When monoclinic Cd3Zn3S2TeSe3 (Pm, monoclinic) is calculated with Stillinger-Weber (force field), the transverse elastic wave velocity in the polycrystal is 2.463 km/s and the elastic Debye temperature θ_D is 279.4 K. When a substitutional bismuth impurity at the molybdenum site (next to 5 S and 1 Te) in monoclinic W2Mo2S7Te (Pm, monoclinic) (1 in every 4 substituted) is calculated with rVV10, the ΔE_sub is 5.54 eV. When a substitutional gold impurity at the tin site in hexagonal Cu3Sn (P63/mmc, hexagonal) (1 in every 6 substituted) is calculated with SevenNet-0 (machine-learned potential), the ΔE_sub is 0.13 eV. When rhombohedral CaMnIn4S8 (R3m, rhombohedral) is calculated with mTASK (remark: not the ground state), the DOS near E_F (about ±0.4 eV) is 0.014 states/eV per atom and the maximum site-projected spin moment is 4.598 μB. We ran DFT-PBEsol on the (11-20) facet of rhombohedral InGa4As3Sb2 (R3m, rhombohedral) (6.3 Å thick film) and found that its electron affinity is 4.70 eV. When a film, in (110) orientation, of ZrRhCuIn (slab thickness of about 9 Å) is calculated with DFT-HSE06, the DOS near E_F (about ±0.2 eV) is 0.474 states/eV per atom. When the (1 0 0) facet of monoclinic CaMnF6 (C2/m, monoclinic) (11.7 Å thick film) is calculated with vdW-DF-cx, the total magnetic moment per atom is 0.38 Bohr magnetons per atom. When a neutral Sb-on-Sr antisite in SrSb2Se4 (Fdd2) (28-atom cell) is calculated with DFT-r2SCAN, the average outward displacement of the defect's nearest neighbors is -0.047 Å and the maximum host-atom displacement is 0.321 Å. We ran MS-PBEl on Sr8Bi3SbO2 (Amm2) and found that its hole effective mass (harmonic mean over directions) is 0.241 m0. We ran DFT-PBEsol on the (0 1 0) facet of monoclinic W2Ga2Al7 (C2/m, monoclinic) (12.2 Å thick film) and found that its work function φ is 4.06 eV. We ran N12 on a neutral interstitial oxygen atom in tetragonal CsRu2As2 (I4/mmm, tetragonal) (25 atoms per supercell) and found that its DOS near E_F (about ±0.4 eV) is 0.688 states/eV per atom. When a substitutional zinc impurity at the nickel site in rhombohedral Ni3CuS8 (R-3, rhombohedral) (1 in every 6 substituted) is calculated with r²SCAN+rVV10 (remark: doubtful: it includes the strain energy of another functional's geometry), the ΔE_sub is -1.69 eV. When a neutral tantalum antisite on the tungsten site in monoclinic Zr2TaWC4 (P2/m, monoclinic) (32 atoms per supercell) is calculated with r²SCAN+SOC, the DOS near E_F (about ±0.4 eV) is 0.280 states/eV per atom. When the (10-10) facet of rhombohedral Ti3Mo3Al2 (R32, rhombohedral) (10.2 Å thick film) is calculated with r²SCAN+SOC, the DOS near E_F (about ±0.2 eV) is 0.961 states/eV per atom. When hexagonal Mg3La3PdAu2 (P-62m, hexagonal) is calculated with r²SCAN+SOC, the DOS near E_F (about ±0.2 eV) is 0.800 states/eV per atom. When a neutral missing magnesium atom (next to 4 Ag and 4 Mg) in cubic Mg2LaAg (F-43m, cubic) (64-atom supercell, referenced to the pure elements) is calculated with DFT-PBEsol, the defect formation energy is 1.58 eV. We ran PET-OMat-S (machine-learned potential) on rhombohedral Ga3Al2N3As2 (R3m, rhombohedral) and found that its formation energy from the elements is -0.34 eV per atom. When a substitutional tin impurity at the polonium site in cubic La4PoTe3 (Pm-3m, cubic) (1 in every 4 substituted) is calculated with vdW-DF2, the DOS near E_F (about ±0.4 eV) is 0.990 states/eV per atom. We ran DFT-HSE06 on a substitutional lanthanum impurity at the uranium site in hexagonal UReB3 (P63/mmc, hexagonal) (1 in every 6 substituted) and found that its DOS near E_F (about ±0.4 eV) is 0.242 states/eV per atom. We ran SCAN+rVV10 on a neutral interstitial oxygen atom in tetragonal Hf4CuSi (P4/mcc, tetragonal) (24 atoms per supercell) and found that its DOS near E_F (about ±0.4 eV) is 0.809 states/eV per atom. When tetragonal La2Sc2In2O (I4/mmm, tetragonal) is calculated with DFT-r2SCAN, the a-axis lattice constant is 4.549 Å and the unit-cell parameter c is 16.84 Å. When B substituting for As in Cu3AsS4 (Pmn21) (1 in 4) is calculated with DFT-r2SCAN, the ΔE_sub is -0.73 eV. When a substitutional gallium impurity at the tin site in rhombohedral CaSnO3 (R-3, rhombohedral) (dopant: Ga, 12.5%) is calculated with DFT-r2SCAN, the a-axis lattice constant is 5.477 Å, the unit-cell parameter c is 15.28 Å, the ⟨d_NN⟩ (dopant site, 6-fold coordination) is 2.028 Å and the volume change per atom is -1.048 %. When a substitutional nitrogen impurity at the oxygen site (next to 2 Ni and 1 Te) in monoclinic NiTeO4 (P21/c, monoclinic) (1 in every 24 substituted) is calculated with DFT-HSE06, the computed widest gap in the density of states around E_F is 2.393 eV, the computed E_gap (HOMO-LUMO) is 2.393 eV, the M_tot per cell is 1 μB and the maximum site-projected spin moment is 1.758 μB. When a neutral In vacancy (4-fold site) in LaPdAg2In4 (R-3m) (32-atom cell, from the pure elements) is calculated with r²SCAN+D3(BJ)-ATM, the defect formation energy is 0.97 eV. When wolframite-type NiMoO4 (P2/c, monoclinic) is calculated with r²SCAN+rVV10 (remark: not the ground state), the maximum site-projected spin moment is 1.642 μB. As measured, NiMoO4 (C2/m) has an ordered moment of 1.62 μB (for Ni, 1.5 K, neutron powder diffraction). When Rh substituting for Co in Heusler FeCo2Ge (Fm-3m) (1 in 16) is calculated with rev-vdW-DF2, the DOS near E_F (about ±0.4 eV) is 1.196 states/eV per atom, the electron spin polarization in an energy window around E_F is -67.37 %, the M_tot per cell is 42.79 μB and the maximum site-projected spin moment is 2.785 μB. When trigonal Ga5AlN3As3 (P31m, trigonal) is calculated with DFT-HSE06, the DOS near E_F (about ±0.4 eV) is 0.084 states/eV per atom. When a substitutional nitrogen impurity at the oxygen site (next to 2 Zr) in trigonal Ba3Zr2TaO9 (P-3m1, trigonal) (1 in every 18 substituted) is calculated with DFT-HSE06, the DOS near E_F (about ±0.4 eV) is 0.139 states/eV per atom. When the (1 0 1) facet of tetragonal BaLa2O2 (I4/mmm, tetragonal) (8.1 Å thick film) is calculated with vdW-DF3-opt1 (remark: doubtful: it includes the strain energy of another functional's geometry), the surface energy is 0.60 J/m^2. When a neutral zinc antisite on the silver site (11-fold site) in tetragonal MgAg5Zn (P4/mmm, tetragonal) (28 atoms per supercell) is calculated with r²SCAN+D3(BJ)-ATM, the DOS near E_F (about ±0.4 eV) is 0.291 states/eV per atom. When MgCd2Se2Te (P3m1) is calculated with DFT-HSE06, the computed widest gap in the density of states around E_F is 1.305 eV and the computed E_gap (HOMO-LUMO) is 1.305 eV.